Simulation summary

## A15 Ta₃Sn
DFT (r2SCAN) results
volume: 18.5 Å³ per atom
expt.: volume = 18.36 Å³/atom (diffraction)

## Hf2ZrCo3 (P4/mmm)
MACE-MPA-0 (machine-learned potential) results
volume: 15.8 Å³ per atom

## Au2 Fe1 In1 (Pmmm, #47), under uniaxial strain of -1.5% in the [100] direction
PET-OMat-S (machine-learned potential) results
volume: 17.5 Å³ per atom

## Cl4 K2 Pb1 (C2/m, #12), +1.6% (001) biaxial strain
hybrid DFT (HSE06) results
volume: 33.0 Å³ per atom

## Cd5HgS3Se3 (P3m1)
SevenNet-l3i5 (machine-learned potential) results
volume: 28.2 Å³ per atom

## LiTaTe2 (P63/mmc)
PET-MAD-S 1.6 (machine-learned potential) results
volume: 22.7 Å³ per atom

## InZnVF6 (P312), spins alternating (0001) planes
DFT (r2SCAN) results
volume: 16.1 Å³ per atom

## Al1 Nb1 O6 Sr2 (P4/mmm, #123)
hybrid DFT (HSE06) results
volume: 12.0 Å³ per atom

## PbCa3S4 (Cmmm)
BEEF-vdW results
volume: 24.9 Å³ per atom

## Al2 Mo1 Ti3 (P4/mmm, #123)
DFT (LDA) results
volume: 15.3 Å³ per atom

## Pb1 S1 Sn1 Te1 (I4̄m2, #119)
DFT (PBEsol) results
volume: 28.6 Å³ per atom

## Mg3Nb2O8 (C2/m), -2% uniaxial strain along [100]
MACE-MPA-0+D3(BJ) (machine-learned potential) results
volume: 12.0 Å³ per atom

## Al4 Cu1 Nb5 (P4/mmm, #123), +0.8% (110) biaxial strain
optPBE-vdW results
volume: 16.6 Å³ per atom

## Al3 As2 P1 (I4̄m2, #119)
PET-OMat-S (machine-learned potential) results
volume: 22.6 Å³ per atom

## Mo1 Te8 V1 W2 (P3m1, #156), -1.5% (0001) biaxial strain
rev-vdW-DF2 results
volume: 24.8 Å³ per atom

## β-Ti
PET-MAD-S 1.6 (machine-learned potential) results
volume: 17.3 Å³ per atom
expt.: volume = 17.68 Å³/atom (298 K, diffraction)